Crystal	Space group	System	experimental value	Theory	Remark	Result
BiAlF6	R-3	Ge substituting for Bi, 1 in 4	-	r²SCAN+rVV10	-	substitutional energy 2.23 eV
VNb$_{3}$Te$_{8}$	R-3m	-	-	LDA+SOC	not the ground state	electronic density of states near the Fermi level (within about 0.4 eV) 0.693 states/eV per atom; largest local magnetic moment (spin contribution) 1.205 μB; highest atom-resolved orbital moment m$_{L}$ in absolute value 0.019 μB
SnBaO$_{3}$	P4/mmm	neutral vacant O site (site 1 of 2), referenced to the elemental phases, 30 atoms per supercell, biaxial ε$_{∥}$ = -3% in (001)	-	DFT-PBEsol	-	formation enthalpy 3.83 eV
α-GaAgO$_{2}$	R-3m	Ge on the Ag site, 1/7 substitution	-	r²SCAN+D3(BJ)-ATM	-	total magnetization of the cell 1 μB; largest local magnetic moment (spin contribution) 0.163 μB
PtLaGe$_{3}$	I4mm	-	-	SevenNet-l3i5 (machine-learned potential)	without LO-TO splitting	highest Γ-point phonon frequency 236 cm⁻¹
Al	P4132	Zn substituting for Al (site 1 of 2), 1 in 40	-	SevenNet-0 (machine-learned potential)	-	substitutional energy 0.03 eV
ordered Ge$_{4}$RuAs$_{0.5}$P$_{3.5}$	P1	far configuration	-	SevenNet-0 (machine-learned potential)	-	pair association energy (negative favors association) 0.055 eV
Ga2GeSe	I-42d	-	-	AM05	-	mean atomic volume 23.8 A^3/atom
ordered Cd$_{1.5}$Zn$_{0.5}$SnO$_{4}$	Pm	neutral vacant O site (site 3 of 8), supercell size: 28 atoms	-	HISS	-	calculated energy gap between occupied and unoccupied states 1.260 eV
Pd4Au3	Immm	(110) surface, 11.4 Å film	-	DFT-PBEsol	-	vacuum work function 5.46 eV
wurtzite ZnTe	P6$_{3}$mc	Au on the Zn site, 1/18 substitution	ZnTe (P63mc): band gap = 2.3 eV (nanostructure, micro-photoluminescence of single nanowires at room temperature)	hybrid DFT (HSE06)	-	calculated widest gap in the density of states around E$_{F}$ 1.956 eV; calculated energy gap between occupied and unoccupied states 0.000 eV
SnIn$_{4}$Mg$_{4}$	I4/mmm	-	-	DFT (r2SCAN)	-	unit-cell edge length a 9.812 Å; unit-cell edge length c 4.398 Å; crystallographic density D$_{x}$ 5.297 g/cm3; mean nearest-neighbor separation 3.167 Å; closest atom–atom distance 3.164 Å
Al$_{4}$ScY$_{5}$	P4/mmm	(110) facet, thickness t = 10.1 Å	-	hybrid DFT (HSE06)	-	electronic density of states near the Fermi level (within about 0.2 eV) 0.553 states/eV per atom
Ni3V2O8	Cmce	Ti substituting for V, 1 in 4	-	DFT (r2SCAN)	-	total magnetization of the cell 11 μB; largest local magnetic moment (spin contribution) 1.625 μB
AuYbSb	P6$_{3}$mc	(10-10) facet, thickness t = 16.1 Å	-	DFT (r2SCAN)	-	mean nearest-neighbor separation 2.844 Å; height difference between the highest and lowest nuclei in the film 15.04 Å; closest atom–atom distance 2.700 Å
Bi$_{2}$Se$_{2}$Te	-	S on the Se site (3-fold site) in a sheet, 25% S doping	-	hybrid DFT (HSE06)	doubtful	IP 5.82 eV